When Zr2MnN [Cmcm, #63] is calculated with r2SCAN+rVV10, the volume is 16 Å³/atom. When Ti2CoNi [Fm-3m, #225] is calculated with r2SCAN, the volume is 13 Å³/atom. We ran r2SCAN+rVV10 on Tl2SnTe2 [Cm, #8] (spin polarization neglected) and found that its volume is 33 Å³/atom. When Sc2ZnSi2 [P4/mbm, #127] is calculated with PBE, the volume is 17 Å³/atom. When LiGd2N2 [P4/nmm] is calculated with r2SCAN, the volume is 16 Å³/atom. When Rb2LiAsS4 [I-42m, #121] is calculated with r2SCAN+rVV10, the volume is 25 Å³/atom. We ran r2SCAN+U on K2LiCoF6 [C2/m, #12] and found that its volume is 13 Å³/atom. When Pb2MnTeO6 [Fm-3m, #225] is calculated with r2SCAN, the volume is 13 Å³/atom. When Mn4FeAl8 [Immm, #71] (spin polarization neglected) is calculated with r2SCAN, the volume is 13 Å³/atom. We ran r2SCAN on U6Se5S7 [Amm2] and found that its volume is 22 Å³/atom. When CsSbF6 [P63mc, #186] is calculated with HSE06, the volume is 26 Å³/atom. Experimentally, CsSbF6 (R-3) has a volume of 18.62 Å³/atom (diffraction). When Cs2RbAs7 [P1, #1] is calculated with r2SCAN, the volume is 39 Å³/atom. We ran PBE on BaSmCuSe3 [Cmcm] and found that its volume is 27 Å³/atom. When kotoite (Mg3(BO3)2) is calculated with PBE0, the volume is 9 Å³/atom. When it is measured, the volume is 9.29 Å³/atom (diffraction). We ran r2SCAN+rVV10 on CsAlI4 [I-42m, #121] and found that its volume is 50 Å³/atom. We ran r2SCAN on Co6BeP4 [P-6m2, #187] and found that its volume is 11 Å³/atom. We ran PBE on Ba3TiS5 [I4/mcm, #140] and found that its volume is 28 Å³/atom. In experiments on it, the volume is 27.40 Å³/atom (diffraction). We ran r2SCAN on VMo2P [P42/mmc] and found that its volume is 14 Å³/atom. When TlBCl4 [P-421c] is calculated with r2SCAN, the volume is 28 Å³/atom. When Mn4Co4NiSn [R-3m, #166] is calculated with PBE, the volume is 13 Å³/atom. When ScNi2As2 [I4/mmm, #139] is calculated with r2SCAN, the volume is 15 Å³/atom. When ZrSnF6 [R-3, #148] is calculated with r2SCAN, the volume is 20 Å³/atom. In experiments on ZrSnF6 (P2/c), the volume is 13.83 Å³/atom (295 K, diffraction). We ran r2SCAN+U on AlCrF6 [R-3] and found that its volume is 11 Å³/atom. We ran r2SCAN on ScBeGe [P63/mmc, #194] and found that its volume is 16 Å³/atom. When RbLuSe2 [P63/mmc] is calculated with r2SCAN, the volume is 30 Å³/atom. When RbLuSe2 (R-3m) is measured, the volume is 29.06 Å³/atom (153 K, diffraction). We ran PBE on MnB [I41/amd] and found that its volume is 8 Å³/atom. As measured, MnB (Pnma) has a volume of 8.59 Å³/atom (300 K, diffraction). When BaSrCeFeO6 [I-4m2, #119] is calculated with r2SCAN, the volume is 14 Å³/atom. When Ba4CuO5 [P21/m, #11] is calculated with r2SCAN, the volume is 19 Å³/atom. We ran r2SCAN on Rb2Hg3F9 [P-3m1] and found that its volume is 19 Å³/atom. When Mn4Pd9O26 [Pnnm, #58] is calculated with r2SCAN+U, the volume is 10 Å³/atom. When Sr2MnRuGe2 [P4/nmm, #129] is calculated with r2SCAN, the volume is 24 Å³/atom. We ran r2SCAN on Ba2CdB6O12 [R-3, #148] and found that its volume is 12 Å³/atom.